First-principles data

| formula | space group | system | lab value | method | remark | result |
|---|---|---|---|---|---|---|
| monoclinic Y5RhAu9 | Cm | - | - | phonons alone in r²SCAN, at 300 K | - | mean free path of conduction electrons at 300 K with the r2SCAN meta-GGA 10.2 nm |
| orthorhombic Be2VN3 | Cmc21 | - | - | HSEsol | - | magnetization M 0.00 μ_B/atom |
| tetragonal BaCu2O4 | P4/mnc | - | - | HSE06 hybrid DFT | - | calculated Eg 2.90 eV |
| Mo2SiS6 | P-3m1 | - | - | r²SCAN+rVV10 | - | B0 54 GPa |
| orthorhombic KZnGaAs2 | Pnma | wavelength: 850, thickness: 1500, diameter: 30, bias: 3, gap: HSE06, bands: hse06 | - | AMSET (on HSE06's bands) | - | μe in the photodiode 112.9 cm²/Vs; hole drift mobility in the photodiode 152.8 cm²/Vs |
| hexagonal Ti2MoC2N | P63/mmc | spin-orbit: if heavy | - | r2SCAN meta-GGA | - | α²F-weighted log-average phonon energy from r2SCAN, including any correction for SOC 33.0 meV; clean-limit London penetration depth (r2SCAN, with any spin-orbit correction) 82 nm; clean-limit coherence length (r2SCAN, with any SOC correction) 10 nm; r2SCAN Fermi-surface spread of the superconducting gap Δk, including any spin-orbit correction 43 %; electron–phonon coupling constant times mean square phonon energy (r2SCAN, including any spin–orbit correction) 1657 meV² |
| cubic Sc2Mg2O | Fd-3m | (211) surface plane | - | r²SCAN+rVV10 | - | surface energy γ 1.29 J m⁻² |
| cubic CuAl4BSe8 | F-43m | - | - | r2SCAN meta-GGA | - | B0 77 GPa |
| cubic RhCuAl2 | Fm-3m | - | - | r2SCAN meta-GGA | - | volumetric mass density 6.96 g/cm³; energy above the lowest-energy combination of other phases 80 meV/atom; E_coh 4.80 eV atom⁻¹; total density of states (TDOS) at EF 0.33 per eV per atom |
| MgHgO2 | R-3m | - | - | HSE06 hybrid DFT | - | formation energy from the elements -1.52 eV atom⁻¹ |
| Mg2AgIn | P4/mmm | - | - | r2SCAN meta-GGA | - | magnetization M 0.00 μ_B/atom |
| YRu3B2 | P6/mmm | (10-11) surface | - | r²SCAN+rVV10 | - | surface energy γ 2.68 J m⁻² |
| hexagonal Ba3Ir2O9 | P63/mmc | - | - | HSE06 hybrid DFT | - | calculated Eg 2.19 eV |
| Sc2O2Se | P-3m1 | - | - | r²SCAN+rVV10 | - | volumetric mass density 4.70 g/cm³; energy above the lowest-energy combination of other phases 11 meV/atom; E_coh 6.64 eV atom⁻¹ |
| LiBaN | Pca21 | temperature: 300 | - | r²SCAN+rVV10 | - | lattice thermal conductivity along the most conductive direction at 300 K (BTE, r2SCAN) 5.40 W/m-K; lattice contribution to the thermal conductivity at 300 K (directional average, single isotope per element, r2SCAN + BTE) 2.75 W/m-K; r2SCAN BTE 4ph share of heat-carrying phonon scattering at T = 300 K 7.0 %; phonon mean free path at 50% cumulative lattice thermal conductivity at 300 K (BTE, r2SCAN) 7.1 nm; r2SCAN-BTE κl ∥ a at 300 K 1.27 W/m-K; component of the lattice thermal conductivity tensor along b at 300 K (DFT-r2SCAN, BTE) 5.40 W/m-K |
| hexagonal RbCuS | P63/mmc | element: Cu | - | harmonic phonons in HSE06 (as a correction to r²SCAN's) | - | lowest ω_opt(Γ) from HSE06 (< 0 if imaginary) 59 cm-1; highest Γ-point phonon frequency without LO-TO splitting (HSE06) 225 cm-1; minimum phonon frequency over cell-doubling q-points from HSE06 (negative values denote imaginary frequencies) 33 cm-1; largest imaginary phonon frequency (HSE06, given as negative, 0 if none) 0 cm-1; highest phonon wavenumber from the HSE06 hybrid functional 307 cm-1; mean phonon wavenumber at the HSE06 level 138 cm-1 |
| orthorhombic NdTiNbO6 | Pna21 | - | - | r²SCANh | - | optical permittivity ε_opt 5.07; lowest optical phonon frequency at Γ 4 cm-1; highest Γ-point phonon frequency including LO–TO splitting 875 cm-1 |
| trigonal ZrNb2C3 | P-3m1 | - | - | r2SCAN meta-GGA | - | atomic volume 11.8 A^3/atom |
| rhombohedral CaFe3Ti4O12 | R3 | - | CaFe3Ti4O12 (Im-3): ordered moment 3.78 μB (for Fe, 1.5 K, neutron powder diffraction) | HSE06 hybrid DFT | the magnetic order is undecided | largest site-resolved magnetic moment 3.45 μB; volume magnetization μ0M 0.68 T; min(E_non-FM) − EFM 0.0 meV per magnetic atom |
| orthorhombic IrPtP4 | Pbca | (100) surface plane | - | r2SCAN meta-GGA | may be polar | surface energy γ 1.47 J m⁻² |
| rhombohedral CaNiAl4As2 | R-3m | - | - | r2SCAN meta-GGA | - | formation energy from the elements -0.71 eV atom⁻¹ |
| rhombohedral Bi6TeO12 | R-3 | temperature: 900, carriers: electrons, doping: 19 | - | AMSET, without screening, in r²SCAN with spin-orbit coupling | - | AMSET electron drift mobility at T = 900 K 1 cm²/Vs; S (AMSET, ne = 10¹⁹ cm⁻³, T = 900 K) -497 μV/K; n-type PF_max at 900 K calculated with AMSET 2.4 μW/(cm K²) |
| orthorhombic trifluorosulfonium tetrafluoroborate ((SF3)(BF4)) | Cmc21 | - | - | r²SCAN+rVV10 | - | calculated Eg 6.26 eV |
| Sr2LaO3 | P-3m1 | - | - | r2SCAN meta-GGA | - | energy width ΔE of the transparent range above the lowest plasmon resonance 0.32 eV; hyperbolic bandwidth 0.89 eV; CIELAB chroma C*ab 42; lightness index L* 44; CIELAB a* 39; CIE b* 15 |
| tetragonal Fe3Cu3Zn2 | P4/mmm | (110) surface plane | - | r2SCAN meta-GGA | - | surface energy γ 1.71 J m⁻² |
| rhombohedral Ti7Si4N13 | R-3m | - | - | DFT (PBEsol) | - | atomic volume 9.9 A^3/atom |
| Ge5P6 | P21/m | - | - | r²SCAN+rVV10 | - | phonon mean free path at 50% cumulative lattice thermal conductivity at 300 K (BTE, r2SCAN) 82.5 nm; r2SCAN BTE 4ph share of heat-carrying phonon scattering at T = 300 K 8.6 % |
| C16H20B2N2 | P-1 | - | - | HSE06 hybrid DFT | - | calculated Eg 2.51 eV |
| orthorhombic RbPrCdSe3 | Cmcm | - | - | r²SCAN+rVV10 | - | modulus of rigidity (G) 13 GPa; E 34 GPa |
| Mg5Tl2Ga | I4/mcm | (101) surface | - | r2SCAN meta-GGA | - | surface energy γ 0.57 J m⁻² |
| monoclinic CuTi2O5 | C2/c | - | - | Boltzmann equation in r²SCAN+U | without scattering by spins | r2SCAN+U Boltzmann-transport phonon thermal conductivity anisotropy factor (highest/lowest direction) at T = 300 K 1.41; lattice thermal conductivity along the least conductive direction at 300 K (BTE, r2SCAN+U) 4.77 W/m-K; r2SCAN+U direction-averaged lattice thermal conductivity κL at 300 K 5.40 W/m-K |
| NaBa4Ga2B8O18Br3 | P42nm | - | - | r2SCAN meta-GGA | - | atomic volume 14.4 A^3/atom |